First-principles data

* hexagonal Ti2Hg2C (P63/mmc, no. 194): r2SCAN atomic volume 16.6 Å3/atom
* cubic BiRhS (P213, no. 198): PBE density 9.53 g cm⁻³, signed distance to the hull of all other phases (positive above) -35 meV/atom, atomization energy per atom 4.17 eV/atom [expt.: density 9.88 g/cm³ (pyrite-type derivative, 298 K, X-ray density)]
* monoclinic TaBr2F2 (P21/c, no. 14): r2SCAN+rVV10 atomic volume 22.3 Å3/atom
* hexagonal Co3Zn (P63/mmc, no. 194): r2SCAN density 8.83 g cm⁻³, signed distance to the hull of all other phases (positive above) 83 meV/atom, atomization energy per atom 3.86 eV/atom, DOS at E_F 0.88 per eV per atom
* orthorhombic Mn2CrBr2Cl4 (Pnnm, no. 58): r2SCAN+U+rVV10 density 3.61 g cm⁻³, signed distance to the hull of all other phases (positive above) 50 meV/atom
* monoclinic SrCaFe2O5 (C2, no. 5): PBE+U atomic volume 13.4 Å3/atom
* cubic NbRhSn (F-43m, no. 216): r2SCAN atomic volume 19.6 Å3/atom [expt.: volume 19.21 Å³/atom (diffraction)]
* Na2BaMnO4F (I4/mcm): r2SCAN magnetic moment per atom 0.00 μB/atom
* trigonal Li2MgS2 (P3m1, no. 156): HSE06 magnetic moment per atom 0.00 μB/atom
* orthorhombic Np2Se3S (Pmma, no. 51): r2SCAN+rVV10 formation energy per atom -1.70 eV/atom
* trigonal Rb3AuBrF3 (P3m1, no. 156): r2SCAN atomic volume 26.7 Å3/atom
* rhombohedral Cu6NiS7 (R3, no. 146): r2SCAN atomic volume 17.1 Å3/atom
* monoclinic CuNi2(HPO4)2(OH)2 (P21/c, no. 14): r2SCAN calculated bandgap energy 1.43 eV
* trigonal ZnBe3MnS5 (P3m1, no. 156): r2SCAN+rVV10 formation energy per atom -1.10 eV/atom
* AlB3O6 (C2221): PBE density 1.89 g cm⁻³, atomization energy per atom 6.60 eV/atom
* tetragonal KCoO2 (I-4, no. 82): r2SCAN+U magnetic moment per atom 0.00 μB/atom
* orthorhombic Tl3Hg2Sc2F11 (Cmmm, no. 65), spin polarisation off: r2SCAN+rVV10 formation energy per atom -2.82 eV/atom
* orthorhombic Sr5(BO3)3Cl (C2221, no. 20): r2SCAN formation energy per atom -3.08 eV/atom
* trigonal Mo2NiCuP4 (P-3m1, no. 164): r2SCAN formation energy per atom -0.47 eV/atom
* monoclinic Li2AuF6 (C2/m, no. 12): r2SCAN atomic volume 10.8 Å3/atom
* La2NH3 (P-3m1): r2SCANh atomic volume 13.2 Å3/atom
* KLaGeS4 (P21): PBE calculated bandgap energy 2.43 eV [expt.: band gap 3.4 eV (monoclinic)]
* monoclinic La2Lu4O9 (C2/m, no. 12): PBE atomic volume 14.5 Å3/atom
* rhombohedral Ni2Mn3O8 (R-3m, no. 166): HSE06 HSE06 band gap 3.13 eV
* orthorhombic Np3Ir2Ga9 (Imm2, no. 44): r2SCAN magnetic moment per atom 0.00 μB/atom
* tetragonal AcOI (actinium oxide iodide) (P4/nmm, no. 129): r2SCAN+rVV10 shear modulus 23 GPa, Young modulus 54 GPa
* orthorhombic NiGe (Pnma): r2SCAN+rVV10 formation energy per atom -0.28 eV/atom
* monoclinic Sr2CaUO6 (C2/m, no. 12): r2SCAN atomic volume 15.3 Å3/atom
* LaThPSe3 (P21/m): r2SCAN+rVV10 atomic volume 24.5 Å3/atom
* spinel nickel orthogermanate: PBE magnetic moment per atom 0.00 μB/atom
* orthorhombic BaAu2P4 (Fddd, no. 70): r2SCAN calculated E_g (direct) 0.86 eV
* CoMn2O4 (Imma): r2SCAN+U+rVV10 formation energy per atom -1.78 eV/atom